| compound | space group | system | method | remark | calculated band-gap energy [eV] | lab value |
|---|---|---|---|---|---|---|
| tetragonal InBN2 | P-4m2, No. 115 | +1.5% biaxial strain in the (110) plane | GGA-PBEsol | - | 0.58 | - |
| rhombohedral LuZn3InO6 | R3m, No. 160 | - | HSE06 hybrid DFT | - | 2.73 | - |
| orthorhombic LiCu3 | Pmm2, No. 25 | on the lattice of PdCu3 | HSE06 hybrid DFT | - | 0.00 | - |
| tetragonal Mg6Zn2N | P4/mmm, No. 123 | - | GGA-PBEsol | - | 0.00 | - |
| orthorhombic InGa3PSb3 | Pmm2, No. 25 | on the lattice of InAl3PSb3 | OFR2 | doubtful: the gap is so narrow that the bands may be crossed or inverted | 0.03 | - |
| delafossite CuAlO2 | R-3m | +1% uniaxial strain along [0001] | CAM-B3LYP | - | 6.80 | - |
| tetragonal Nb3B2 | P4/mbm, No. 127 | on the lattice of V3B2 | HSE06 hybrid DFT | - | 0.00 | - |
| AgCu2Al | P-6m2 | - | LDA (VWN) | - | 0.00 | - |
| tetragonal LiZnP | P4/nmm, No. 129 | - | TASK | - | 1.93 | LiZnP (F-43m): band gap = 2.04 eV (optical measurement at room temperature) |
| Ti4TaAg3 | P4/mmm | - | WC | - | 0.00 | - |
| tetragonal SiPtO4 | I41md, No. 109 | - | r2SCAN-L | - | 1.24 | - |
| CsCl-type MnZn | - | - | HSE06 hybrid DFT | - | 0.00 | - |
| RuGa2Al6 | P-62m | - | HISS | - | 0.00 | - |
| orthorhombic Ti5Cr | Cmmm, No. 65 | - | GGA-PBEsol | - | 0.00 | - |
| Mg3ZrIr4 | P4/mmm | - | BEEF-vdW | - | 0.00 | - |
| V2O5 | P-1 | at 6 GPa | evGW0@r2SCAN | - | 3.36 | V2O5 (layered bulk V2O5, Pmmn) at ambient pressure: optical gap = 2.35 eV (optical measurement from earlier literature) |
| SnSi2 | P2/m | - | r2SCAN meta-GGA | - | 0.15 | - |
| PbSiGe2 | C2/m | +1% uniaxial strain along [010] | HSE06 hybrid DFT | - | 0.00 | - |
| CdZnSi2SbP3 | P1 | at 8 GPa | HSE06 hybrid DFT | - | 1.46 | - |
| cubic MgMo2Se4 | Fd-3m, No. 227 | - | PBEsol+SOC | not the ground state | 0.00 | - |
| rhombohedral ScCd3AlO6 | R3m, No. 160 | on the lattice of ScZn3AlO6 | evGW0@PBEsol | - | 2.49 | - |
| tetragonal EuMnCoP2 | I-4m2, No. 119 | - | LDA+U | - | 0.00 | - |
| MgCdZn2O4 | I-42m | - | r2SCAN+rVV10 | - | 1.28 | - |
| orthorhombic CdHg2ZnTeS3 | Amm2, No. 38 | - | B1WC | - | 0.87 | - |
| Ca2HgO3 | R-3m | on the lattice of Cd2HgO3 | HSE06 hybrid DFT | - | 3.51 | - |
| monoclinic Mg2Si2PSbAs2 | C2, No. 5 | -3% biaxial strain in the (001) plane | DD-RSH-CAM | - | 1.44 | - |
| tetragonal NiCuGa2 | I-4m2, No. 119 | - | HSE06 hybrid DFT | - | 0.00 | - |
| orthorhombic AsPO4 | Cmcm, No. 63 | - | GW (G₀W₀@PBEsol) | - | 5.70 | - |
| rhombohedral Mo2TiTe6 | R-3, No. 148 | - | HSE12s | - | 0.00 | - |
| tetragonal TaHfW3 | I4mm, No. 107 | - | GGA-PBEsol | - | 0.00 | - |
| orthorhombic Li2CdSnTe2Se2 | Fmm2, No. 42 | - | HSE06 hybrid DFT | - | 1.47 | - |
| monoclinic C2F6S | P21/m, No. 11 | - | rVV10 | - | 3.93 | - |